Formula  Space group  System  Functional  Remark  Result  observed
YAgTe2  P212121, No. 19  -  DFT (r2SCAN)  -  mean electron mass 0.71 m_e  -
MgZnO2  P4/mmm, No. 123  under 5 GPa pressure  DFT (r2SCAN)  -  change in volume -2.614 %  -
Mn3FeB4  Pm, No. 6  -  DFT (PBEsol)  -  calculated band gap 0.00 eV  -
VIrGe  F-43m  -  rSCAN  -  calculated smallest direct gap 1.344 eV  -
ZrPd2In  P63/mmc  -  DFT (PBEsol)  -  density of states within about 0.2 eV of the Fermi level 0.626 states/eV per atom; shear modulus (Hill average) 46.24 GPa; Young's modulus (Hill average) 126.0 GPa; elastic constant C11 232.9 GPa; elastic constant C12 121.7 GPa; elastic constant C13 104.3 GPa  -
BaLa2Se4  Fd-3m, No. 227  -  DFT (PBEsol)  -  calculated smallest direct gap 2.352 eV  -
PtSbTe  Pmn21, No. 31  -  HSEsol  -  volume 24.1 Å³/atom  -
rhombohedral tungsten disulfide  -  shear strain of +3% between the [1-100] and [11-20] directions  rev-vdW-DF2  -  energy relative to the unstrained cell 4.765 meV/atom; shear stress 2.825 GPa  -
B2 YCd  Pm-3m, No. 221  -  DFT (r2SCAN)  -  density of states within about 0.2 eV of the Fermi level 0.862 states/eV per atom; mean Fermi velocity 4.201 10⁵ m/s; Drude plasma energy (mean over directions) 4.386 eV; resistivity times mean free path, ρλ (mean over directions) 12.84 10⁻¹⁶ Ω m²  -
Pt3Ni2Cd  P4/mmm, No. 123  -  DFT (LDA)  -  energy of formation -0.12 eV/atom  -
TaGe  Pnma, No. 62  -  DFT (LDA)  doubtful: it includes the strain energy of another functional's geometry  energy of formation -0.14 eV/atom  -
Sc2Sn  P63/mmc, No. 194  at the lattice parameters of Ti2Sn  optB88-vdW  -  density of states within about 0.2 eV of the Fermi level 1.290 states/eV per atom  -
Pb2CdS2Se  Cm, No. 8  (001) biaxial strain, ε = +2%  DFT (PBEsol)  -  lowest optical phonon at the zone centre (negative if imaginary) 34.19 cm⁻¹  -
BaLaBS4  C2/m, No. 12  -  DFT (PBEsol)  -  static permittivity 14.0  -
CaYC4  Cmmm, No. 65  +1% uniaxial strain parallel to [001]  PET-MAD-S 1.6 (machine-learned potential)  -  lowest optical phonon at the zone centre (negative if imaginary) 98.63 cm⁻¹  -
TiAl3Co4  Im-3m, No. 229  -  DFT (r2SCAN)  doubtful: a missing or small moment may come from starting with too little spin, or none  energy of mixing from TiCo and AlCo in the Pm-3m structure -1.263 meV/atom  -
Mg2AuN  R3m, No. 160  -  DFT (LDA)  -  energy of formation -0.83 eV/atom  -
CuInSn  R-3m, No. 166  -  PET-MAD-S 1.6 (machine-learned potential)  -  bulk modulus 63 GPa  -
GaSbSSe3  P1, No. 1  -  DFT (PBEsol)  doubtful  mean electronic relative permittivity 9.647; long-wavelength refractive index (mean over directions) 3.106  -
PbRuTeO6  P312, No. 149  -  DFT (LDA)  -  largest spin moment on one atom 1.047 μB  -
Cu4SnSb  R-3m  -  hybrid DFT (HSE06)  -  calculated band gap 0.00 eV  -
antifluorite dimagnesium carbide  -  (001) biaxial strain, ε = -1.5%  hybrid DFT (HSE06)  -  lowest optical phonon at the zone centre (negative if imaginary) 378.8 cm⁻¹  -
YInAl2N4  I-4, No. 82  -  DFT (r2SCAN)  -  shear modulus (Hill average) 63.07 GPa; Young's modulus (Hill average) 167.4 GPa; elastic constant C11 237.7 GPa; elastic constant C12 129.0 GPa; elastic constant C13 142.8 GPa  -
GaAl2As3  I-4m2, No. 119  (110) biaxial strain, ε = +2.4%  DFT (LDA)  -  volume 22.9 Å³/atom  -
SnGe8Pb3  Pmm2, No. 25  -  HSEsol  -  density of states within about 0.4 eV of the Fermi level 0.116 states/eV per atom  -
In6SbPTe4  C2/m, No. 12  -  HSEsol  -  calculated band gap 0.00 eV  -
KAuO  I4/mmm, No. 139  -  DFT (r2SCAN)  -  lowest optical phonon at the zone centre (negative if imaginary) 38.72 cm⁻¹  -
GaSb4P2As3  Imm2, No. 44  -  DFT (LDA)  -  calculated band gap 0.00 eV  -
Cs2RbTlCl4  I4/mmm, No. 139  -2% uniaxial strain parallel to [001]  PET-OMAD-S (machine-learned potential)  -  energy relative to the unstrained cell 1.873 meV/atom; uniaxial stress, positive in tension -0.836 GPa  -
corundum-type indium sulfide  -  -  DFT (r2SCAN)  -  density 4.851 g/cm³; mean distance to the nearest neighbour 2.569 Å; lattice constant a 6.601 Å; lattice constant c 17.73 Å; shortest distance from In to another atom 2.569 Å  a = 6.561, c = 17.57 Å (diffraction); In2S3 (β, I41/amd): density = 4.63 g/cm³ (300 K)
W2Ta2S7Se  P3m1  -  DFT (r2SCAN)  doubtful: it includes the strain energy of another functional's geometry  energy of formation -0.98 eV/atom  -
Na2InLaIBr5  P1, No. 1  -  mBEEF  doubtful  hole mass (harmonic mean over directions) 2.771 m_e  -